Simulation summary

At the optB88-vdW level, the (001) surface plane of orthorhombic HfNbN₂ (space group Pmmn, #59) (5.3-Å-thick slab) (remark: doubtful: it includes the strain energy of another functional's geometry) shows a specific surface energy of 2.5 J/m2. At the r²SCAN level, a neutral aluminum-on-arsenic antisite (next to 1 Al and 3 Ga) in trigonal GaAl₅N₃As₃ (space group P3m1, #156) (48 atoms/cell) shows an average outward movement of the atoms coordinating the defect site of 0.043 Å and a largest displacement of a host atom of 0.200 Å. At the DFT-LDA level, a boron substitutional on carbon (site 2 of 2) in monoclinic GeC₃O₈ (space group C2, #5) (substituted fraction x = 1/6) shows a M_tot per cell of 0.984 μ_B and a maximum spin magnetic moment on a single atom of 0.148 μ_B. At the GGA-PBE level, the (110) surface plane of rutile magnesium difluoride (space group P4₂/mnm, #136) (13.1-Å-thick slab) shows an EA of 2.9 eV. At the GGA-PBEsol level, the (010) surface of Ga3AlP2As2 (space group Cm) (5.9 Å film) shows an ionization potential (IP) of 5.3 eV. At the MACE-MPA-0 (machine-learned potential) level, rhombohedral InScGa₂O₆ (space group R3, #146) shows an enthalpy of formation of -2.3 eV atom⁻¹. At the MACE-MPA-0+D3(BJ) (machine-learned potential) level, In4Se3S (space group Cm) shows a bulk modulus B0 of 29 GPa. At the WC level, orthorhombic ordered Ta₀.₂Nb₀.₈N (space group Amm2, #38) shows a density of states within about 0.4 eV of the Fermi energy of 0.146 states/eV per atom. According to GGA-PBE, orthorhombic Li₂CoCl₄ (space group Cmmm, #65) has an a-axis lattice constant of 7.321 Å, a lattice parameter b of 10.27 Å and a unit cell dimension c of 3.637 Å. Experiment gives Li2CoCl4 (Cmmm) a = 7.139, b = 10.19, c = 3.594 Å (low temperature orthorhombic, 3.5 K, neutron powder diffraction, on the paper's own axes). According to HSE06@PBE, a (112̄0)-oriented film of K₂PtC₂ (slab thickness of about 10 Å, indexed in the ordered cell, K atoms nearest the surface replaced with Cs) has a computed VBM–CBM gap of 1.7 eV. According to MACE-MPA-0 (machine-learned potential), the neutral indium vacancy (site 3 of 4) in trigonal ordered InP₀.₇₅Sb₀.₂₅ (space group P3m1, #156) (pure-element reservoirs, 32-atom supercell) has a ΔEf of 2.9 eV. According to DFT-LDA, a 2D sheet of rhombohedral TiTe₂ (titanium(IV) telluride) (space group R3m, #160) (2-layer slab) (remark: doubtful) has an EA of 5.4 eV. According to r²SCAN, the (001) surface plane of monoclinic Ni₃Sn₂Bi₂ (space group C2/m, #12) (15.7-Å-thick slab) has a specific surface energy of 0.7 J/m2. According to GGA-PBEsol, the (100) surface of Ti5C2N3 (space group C2/m) (10.1 Å film) has a specific surface energy of 2.2 J/m2. According to DFT-LDA, rhombohedral ScSbSeTe₂ (space group R3m, #160) has a hole conductivity effective mass (directional harmonic mean) of 0.223 m_e, an isotropic shear modulus μ (Hill approximation) of 24.53 GPa, a VRH Young's modulus of 60.99 GPa, an elastic constant C11 of 83.16 GPa and an elastic constant C12 of 26.71 GPa. At the r²SCAN level, Zn4Sn2SiGeN8 (space group P1) shows a hole conductivity effective mass (directional harmonic mean) of 0.520 m_e and an alloy formation enthalpy from the Pc parent compounds Zn₂SnGeN₄ and Zn₂SnSiN₄ of 2.414 meV atom⁻¹. According to GGA-PBE, a nitrogen substitutional on oxygen (site 3 of 3) in orthorhombic Ta₂O₅ (ditantalum pentoxide) (space group Pmmn, #59) (doped with 10% nitrogen) (remark: doubtful: the moment doesn't fit the electron count, so bands are partly filled on this k-mesh) has a computed largest spacing between adjacent energy levels near the Fermi level of 0.939 eV and a computed energy of the lowest unoccupied state relative to the highest occupied state of 0.000 eV. Experiment gives undoped Ta2O5 (phase not stated) a band gap of 4.0 eV. At the r²SCAN level, tetragonal ordered Hf₀.₅Zr₀.₅C (space group P4/mmm, #123) shows an a-axis lattice constant of 3.306 Å, a unit cell dimension c of 4.676 Å, a density of 9.541 g/cm3, an average nearest-neighbor distance of 2.338 Å and a minimum distance between any two atoms of 2.338 Å. According to GGA-PBE, a fluorine substitutional on oxygen (next to 1 Cd, 2 Mg and 1 Zn) in monoclinic MgCdZn₂O₄ (space group Pm, #6) (doped with 25% fluorine) has an a-axis lattice constant of 4.976 Å, a lattice parameter b of 3.327 Å, a unit cell dimension c of 6.846 Å, an average bond length at the dopant site (4 nearest neighbors) of 2.255 Å and a relative change in volume per atom of 6.390 %. According to r²SCAN, a germanium substitutional on silicon (site 1 of 4) in monoclinic TiTaSi₄ (space group C2, #5) (substituted fraction x = 1/20) has an a-axis lattice constant of 3.540 Å, a lattice parameter b of 13.79 Å, a unit cell dimension c of 3.578 Å, an average bond length at the dopant site (8 nearest neighbors) of 2.652 Å and a relative change in volume per atom of 0.655 %. At the vdW-DF-cx level, the (100) surface plane of D0a TaNi₃ (4.2-Å-thick slab) shows a workfunction of 4.6 eV. According to SevenNet-l3i5 (machine-learned potential), monoclinic In₂Ga₂AlAs₂P₃ (space group Cm, #8) has a bulk modulus B0 of 61 GPa. According to WC, the (110) surface plane of rock-salt strontium monotelluride (space group Fm3̄m, #225) (11.9-Å-thick slab) has an ionization potential (IP) of 3.7 eV. According to HSE06@PBE, a nitrogen substitutional on oxygen in quartz-type germanium(IV) oxide (doped with 16.7% nitrogen) has a computed energy of the lowest unoccupied state relative to the highest occupied state of 2.795 eV, a M_tot per cell of 1 μ_B and a maximum spin magnetic moment on a single atom of 0.310 μ_B. At the r²SCAN+D3(BJ) level, Ga4TeSe2S (space group Cm) shows a bulk modulus B0 of 30 GPa. According to r²SCAN+D3(BJ), trigonal Sn₂Pt₂SbS₇ (space group P3m1, #156) (distant dopant pair) (remark: doubtful) has a binding energy Eb of the defect pair (negative for attraction) of 0.984 eV. At the PET-MAD-S 1.6+D3(BJ) (machine-learned potential) level, trigonal ordered Ga₀.₅Al₀.₅Te (space group P3m1, #156) (remark: without LO-TO splitting) shows a top zone-centre optical mode of 393 cm-1. At the MACE-MPA-0+D3(BJ) (machine-learned potential) level, a 2D sheet of trigonal HfSSe (space group P3m1, #156) (5-layer slab) shows an energy of cleavage of 0.4 J/m2. At the GGA-PBEsol level, trigonal CdSnPbCl₆ (space group P312, #149) (remark: doubtful) shows a mean clamped-ion dielectric constant of 4.676 and a mean long-wavelength refractive index of 2.162. At the GGA-PBEsol level, monoclinic Cs₃KAg₂Bi₂ (space group Pm, #6) shows a cell volume per atom of 40 Å³/atom. At the r²SCAN+D3(BJ) level, a lead substitutional on gallium in rhombohedral InGaSeTe (space group R3m, #160) (doped with 25% lead) (remark: doubtful) shows a unit cell dimension c of 25.43 Å. According to GGA-PBEsol, Ta3N5 (space group Cmcm) has an a-axis lattice constant of 3.881 Å, a lattice parameter b of 10.21 Å, a unit cell dimension c of 10.23 Å, a density of 10.03 g/cm3, an average nearest-neighbor distance of 1.995 Å and an average bond length from Ta to its 6 closest atoms of 2.081 Å. Experiment gives it a = 3.886, b = 10.212, c = 10.262 Å (diffraction, on the paper's own axes) and a density of 9.85 g/cm³.